Computed values

Crystal, Space group, Case, Functional, Remark, Highest Γ-point phonon frequency [cm⁻¹], observed
SnGeSi2O8, Cmm2, -, SevenNet-0+D3(BJ) (machine-learned potential), without LO-TO splitting, 871, -
yttrium tantalate, P-4m2, -, DFT (PBEsol), without LO-TO splitting, 664, "YTaO4 (C2/c): highest zone-centre phonon 825 cm⁻¹ (powder, Raman at room temperature)"
GaAl3S6, R3, +1.6% biaxial strain in the (0001) plane, DFT (PBE), without LO-TO splitting, 369, -
SnSiC2, P3m1, -, DFT (PBEsol), without LO-TO splitting, 842, -
rock-salt lead(II) telluride, -, -, r2SCAN+rVV10, without LO-TO splitting, 41, "highest zone-centre phonon 31.7 cm⁻¹ (a transverse optical mode, at 300 K)"
zinc-blende CuCl, F-43m, -, DFT (PBEsol), without LO-TO splitting, 170, "highest zone-centre phonon 173 cm⁻¹ (single crystal, 80 K, Raman)"
wurtzite aluminium phosphide, -, uniaxial strain ε = -1% along [1-100], BLYP, without LO-TO splitting, 418, -
sodium indate, R-3m, -, MACE-MPA-0 (machine-learned potential), without LO-TO splitting, 458, -
Sn3SiO8, C2, -, DFT (PBEsol), without LO-TO splitting, 856, -
AuInSn, P3m1, -, PET-OMat-S (machine-learned potential), doubtful: it relaxed to a cell whose proportions differ from the given one's by over 8%; without LO-TO splitting, 126, -
ZrRh3, Pm-3m, same cell size and shape as VRh3, SevenNet-0 (machine-learned potential), without LO-TO splitting, 259, -
SnGeSiO6, P2, -, MACE-MPA-0 (machine-learned potential), without LO-TO splitting, 1029, -